{"formula": "potassium rhodium oxide (KRhO2)", "sg": "R-3m", "xc": "r²SCANh", "mean atomic volume [A^3/atom]": 12.4}
{"formula": "tantalum rhodium hydride (Ta3RhH)", "sg": "Ama2", "xc": "r²SCAN+rVV10", "mean atomic volume [A^3/atom]": 14.0}
{"formula": "half-Heusler CaAuBi", "experiment": "volume 26.80 Å³/atom (diffraction)", "xc": "r²SCAN+rVV10", "mean atomic volume [A^3/atom]": 27.0}
{"formula": "LiInSe2", "sg": "R-3m", "xc": "r²SCAN+rVV10", "mean atomic volume [A^3/atom]": 21.3}